PBE+D3(BJ) predicts that monoclinic HfPtS4 in P2/m, monoclinic has an incompressibility of 42 GPa.
SevenNet-0 (machine-learned potential) gives monoclinic Ag3Cu3Sn2 in Pm, monoclinic (+3% shear strain between [010] and [100]) an energy relative to the unstrained structure of 0.689 meV atom⁻¹ and a shearing stress of 0.436 GPa.
PW91 predicts that hexagonal PbGe2C in P-6m2, hexagonal has a volume of 22.3 Å^3/atom.
LDA predicts that SnSi11 in Cm (remark: doubtful: it includes the strain energy of another functional's geometry) has a formation enthalpy of 0.14 eV atom⁻¹.
PBEsol predicts that tetragonal GeZrTi2O8 in I-4m2, tetragonal (on the lattice of HfZrTi2O8) has a conduction-band effective mass of 0.87 m0.
PBEsol gives cubic Li3Pt in Fm-3m, cubic (remark: doubtful) a volume of 13.8 Å^3/atom.
PBE predicts that tetragonal PbHfO3 in P4mm, tetragonal has a relative total energy (Pm-3m phase taken as zero) of -22.19 meV atom⁻¹.
TASK predicts that trigonal ordered Sc0.5Ga0.5N in P3m1, trigonal (at 5 GPa) has a hole conductivity effective mass (directional harmonic mean) of 2.220 m0.
LDA predicts that hexagonal NbWMo2S8 in P-6m2, hexagonal (remark: doubtful: it includes the strain energy of another functional's geometry) has a formation enthalpy of -1.07 eV atom⁻¹.
PBE predicts that monoclinic Ni6Si4P in P21/m, monoclinic has a formation enthalpy of -0.47 eV atom⁻¹.
PBE gives rhombohedral Au4SnSb in R3, rhombohedral a formation enthalpy of -0.02 eV atom⁻¹.
PBEsol predicts that cubic Li3As in Fm-3m, cubic has a volume of 14.0 Å^3/atom. Experimentally, Li3As (P63/mmc) has a volume of 16.27 Å³/atom (diffraction).
PET-OMAD-S (machine-learned potential) gives monoclinic Si6C5Ge in Cm, monoclinic (+2.4% biaxial strain in the (001) plane) an energy relative to the unstrained structure of 16.79 meV atom⁻¹ and an average of the two in-plane principal stresses (tension taken as positive) of 9.222 GPa.
HSE06@PBE predicts that triclinic LaB2O4Cl in P-1, triclinic has a calculated minimum direct band gap of 7.412 eV.
PBE+D3(BJ) predicts that monoclinic AlCl3 in C2/m, monoclinic (-0.75% biaxial strain in the (001) plane) has a lowest zone-center optical phonon frequency (negative if imaginary) of 115.0 cm-1, a mean high-frequency relative permittivity of 3.124 and a long-wavelength index of refraction (isotropic average) of 1.767. Measurements on unstrained AlCl3 (C2/m) find a refractive index of 1.56 (at 589 nm).
SevenNet-l3i5+D3(BJ) (machine-learned potential) predicts that Mg3CdF8 in Pmmm has a volume of 12.3 Å^3/atom.
PBE predicts that CdZnTe2 in P-4m2 (-1% biaxial strain in the (001) plane) has a calculated minimum direct band gap of 0.724 eV.
PBEsol predicts that hexagonal LaEuRu4Al6 in P6/mmm, hexagonal has a volume of 17.5 Å^3/atom.
PET-OMat-S (machine-learned potential) gives TaWRh6 in P4/mmm (remark: without LO-TO splitting) a top zone-centre optical mode of 218 cm-1.
HSE06@PBE predicts that orthorhombic Sb2Se3 in Pnma, orthorhombic (-2.25% biaxial strain in the (100) plane, other dimensions held) has a calculated minimum direct band gap of 1.313 eV. When unstrained Sb2Se3 (Pnma) is measured, the smallest direct gap is 1.22 eV.
GFN1-xTB (tight binding) predicts that Ge3C in P-4m2 has a calculated band gap of 0.00 eV.
r²SCAN gives monoclinic Sn6SeTe5 in P2/m, monoclinic (on the lattice of Pb6SeTe5) (remark: doubtful: the gap is so narrow that the bands may be crossed or inverted) a calculated minimum direct band gap of 0.125 eV.
PBEsol gives trigonal LiAlS2 in P3m1, trigonal (+3% biaxial strain in the (0001) plane) (remark: without LO-TO splitting) a top zone-centre optical mode of 544 cm-1.
PET-OMAD-S (machine-learned potential) predicts that rock-salt LaAs in Fm-3m has an isotropic shear modulus μ (Hill approximation) of 18.14 GPa, a Hill-averaged Young's modulus of 50.37 GPa, a second-order elastic constant C11 of 156.9 GPa, a second-order elastic constant C12 of 34.10 GPa and a second-order elastic constant C44 of 5.39 GPa.
PBE+D3(BJ) predicts that monoclinic K2CuF4 in P21/c, monoclinic (remark: doubtful) has a hole conductivity effective mass (directional harmonic mean) of 6.293 m0.
PBEsol gives RbBe2BO3F2 in R32 a calculated minimum direct band gap of 6.079 eV. In the lab, RbBe2BO3F2 (R32) shows an optical gap of 8.18 eV (UV absorption edge).
PBE gives tetragonal RuCoAl2 in I4/mmm, tetragonal a density of electronic states g(E) within roughly 0.2 eV on either side of the Fermi level of 0.495 states/eV per atom.
PBE+D3(BJ) gives orthorhombic LaSn2 in Cmmm, orthorhombic a density of electronic states g(E) within roughly 0.2 eV on either side of the Fermi level of 0.489 states/eV per atom.
rigid-ion Morse (force field) gives monoclinic ordered Sn0.25Si0.75O2 in C2/m, monoclinic (-1% uniaxial strain along [010]) an energy relative to the unstrained structure of 1.036 meV atom⁻¹ and a uniaxial stress σ (positive in tension) of -3.690 GPa.
LDA predicts that YAl3N4 in P3m1 has a volume of 11.8 Å^3/atom.
GFN1-xTB (tight binding) predicts that wurtzite CuCl in P63mc, hexagonal (-0.5% biaxial strain in the (0001) plane) has a volume of 20.8 Å^3/atom. Measurements on unstrained CuCl (P63mc) find a volume of 21.25 Å³/atom (diffraction).
r2SCAN+rVV10 gives a sheet of GeSe an E_vac − E_VBM of 4.91 eV.